First-principles data

KCdF3 (R-3c); vdW-DF3-opt2; crystallographic density Dx 4.23 g/cm^3; signed distance to the hull of all other phases (positive above) 8 meV per atom
LiSn (P2/m); r²SCAN; formation energy per atom -0.33 eV atom⁻¹ [observed: LiSn (ζ): formation enthalpy -0.364 eV/atom]
SbAsO3 (P2_1); r2SCAN+rVV10 (remark: without LO-TO splitting); top zone-centre optical mode 780 1/cm
Hf3Zr3NiTe2 (P-62m); phonons alone in r2SCAN, at 300 K; electronic mean free path ℓ at T = 300 K calculated with r²SCAN 6.8 nm
SrAg4Sb2 (R-3m); r²SCAN; formation energy per atom -0.36 eV atom⁻¹
Ca4GeN4 (P2_1/c); HSE06; calculated direct gap Eg^dir 2.46 eV
LiScB2C2 (P-6m2); PBEsol; bulk resistivity at room temperature 10.2 μΩ cm
NbVRe2 (Fm-3m); PBE; magnetization M 0.00 μB/atom
rhombohedral AgSbTe2; HSE06; average volume per atom 28.3 Å3/atom [observed: AgSbTe2 (P4/mmm): volume 27.91 Å³/atom (293 K, diffraction)]
Ba5H2O2I4 (Cmcm); r2SCAN+rVV10; average volume per atom 30.7 Å3/atom
LiTa(BO3)2 (R-3); HSE06; average volume per atom 10.0 Å3/atom
Rb2GeCl6 (P6_3mc); r²SCAN; crystallographic density Dx 3.06 g/cm^3; cohesive energy (E_coh) 3.07 eV atom⁻¹